Computed values

Mg2Pd5CdPb2 in R3m, rhombohedral was studied in r2SCAN, quasi-harmonic to first order, where its direction-averaged linear expansion coefficient αL(300 K) computed with the r2SCAN functional equals 20.5 ppm/K, its mode-averaged Grüneisen parameter at 300 K calculated with the r²SCAN functional equals 2.83 and its constant-volume thermal pressure coefficient at 300 K from the r2SCAN functional equals 6.48 MPa/K. ThPaC2 in R-3m was studied in r2SCAN, quasi-harmonic to first order, where its direction-averaged linear expansion coefficient αL(300 K) computed with the r2SCAN functional equals 6.2 ppm/K, its r2SCAN average linear TEC in the range 300–1000 K equals 6.6 ppm/K, its mode-averaged Grüneisen parameter at 300 K calculated with the r²SCAN functional equals 1.36 and its constant-volume thermal pressure coefficient at 300 K from the r2SCAN functional equals 2.90 MPa/K. Within r2SCAN, quasi-harmonic to first order, BaHf(BO3)2 in R-3, rhombohedral is found to have a direction-averaged linear expansion coefficient αL(300 K) computed with the r2SCAN functional of 4.5 ppm/K, a r2SCAN average linear TEC in the range 300–1000 K of 5.6 ppm/K and a mode-averaged Grüneisen parameter at 300 K calculated with the r²SCAN functional of 0.55. Within r2SCAN, quasi-harmonic to first order, melilite-type Eu2MgSi2O7 is found to have a direction-averaged linear expansion coefficient αL(300 K) computed with the r2SCAN functional of 9.1 ppm/K, a r2SCAN average linear TEC in the range 300–1000 K of 10.3 ppm/K, a mode-averaged Grüneisen parameter at 300 K calculated with the r²SCAN functional of 1.20 and a constant-volume thermal pressure coefficient at 300 K from the r2SCAN functional of 2.56 MPa/K. Th2Ir3Al9 in Cmcm, orthorhombic was studied in r2SCAN, quasi-harmonic to first order, where its direction-averaged linear expansion coefficient αL(300 K) computed with the r2SCAN functional equals 8.0 ppm/K, its r2SCAN average linear TEC in the range 300–1000 K equals 8.7 ppm/K, its mode-averaged Grüneisen parameter at 300 K calculated with the r²SCAN functional equals 1.61 and its constant-volume thermal pressure coefficient at 300 K from the r2SCAN functional equals 3.46 MPa/K. Experimentally, LuPO4 (I41/amd) has a linear thermal expansion coefficient of 6.44 10⁻⁶/K (zircon, 298 to 1273 K, average over axes, high-temperature XRD) and a linear thermal expansion coefficient of 6 10⁻⁶/K (in the basal plane, 298 to 1273 K, high-temperature powder XRD). Within r2SCAN, quasi-harmonic to first order, zircon-type LuPO4 in I41/amd is found to have a direction-averaged linear expansion coefficient αL(300 K) computed with the r2SCAN functional of 4.8 ppm/K, a r2SCAN average linear TEC in the range 300–1000 K of 5.9 ppm/K, a mode-averaged Grüneisen parameter at 300 K calculated with the r²SCAN functional of 0.93, a constant-volume thermal pressure coefficient at 300 K from the r2SCAN functional of 2.22 MPa/K, a coefficient of thermal expansion αa in the a direction at 300 K calculated with r2SCAN of 4.6 ppm/K and an αb (300 K, r2SCAN) of 4.6 ppm/K. SrCu2S2 in I4/mmm, tetragonal was studied in r2SCAN, quasi-harmonic to first order, where its direction-averaged linear expansion coefficient αL(300 K) computed with the r2SCAN functional equals 25.2 ppm/K, its mode-averaged Grüneisen parameter at 300 K calculated with the r²SCAN functional equals 2.58 and its constant-volume thermal pressure coefficient at 300 K from the r2SCAN functional equals 5.66 MPa/K. SrBiO2I in Cmcm was studied in r2SCAN, quasi-harmonic to first order, where its direction-averaged linear expansion coefficient αL(300 K) computed with the r2SCAN functional equals 17.8 ppm/K and its mode-averaged Grüneisen parameter at 300 K calculated with the r²SCAN functional equals 1.24.